Calculated properties

crystal & symmetry & case & method & atomic volume [Å3/atom] & expt. \\
\hline
CdB2ZrO6 & R-3 & - & DFT (PBE) & 11.3 & - \\
BaTi2HfO6 & P4/mmm & - & MACE-MPA-0 (machine-learned potential) & 12.2 & - \\
AlBN$_2$ & P$\bar{4}$m2 & - & PW91 & 8.2 & - \\
CdTe & P6$_4$22 & - & DFT (PBEsol) & 30.5 & CdTe (F-43m): volume 34.01 Å³/atom (diffraction) \\
α-Ga2O3 & R-3c & +0.75% uniaxial strain along [1-100] & GFN1-xTB (tight binding) & 10.4 & unstrained Ga2O3 (C2/m): volume 10.44 Å³/atom (273 K, diffraction) \\
ZnSnGe$_2$O$_4$ & Cm & - & DFT (LDA) & 12.8 & - \\
Fe$_7$Pt$_8$Ni & Cmmm & - & EAM (force field) & 12.8 & - \\
SnNbMoSe6 & P3m1 & at 4 GPa & vdW-DF-cx & 21.1 & - \\
hexagonal La2O3 & P-3m1 & - & DFT (PBEsol) & 15.9 & La2O3 (Ia-3): volume 18.62 Å³/atom (diffraction) \\
Li$_2$PdH$_4$ & I4/mmm & -1.5% biaxial strain parallel to (001) & MACE-MPA-0 (machine-learned potential) & 9.6 & - \\
ordered Hf$_{0.75}$Zr$_{0.25}$O$_2$ & Amm2 & - & PET-OMAD-S (machine-learned potential) & 10.9 & - \\
AgTiAl$_2$ & P$\bar{6}$m2 & - & DFT (r2SCAN) & 16.3 & - \\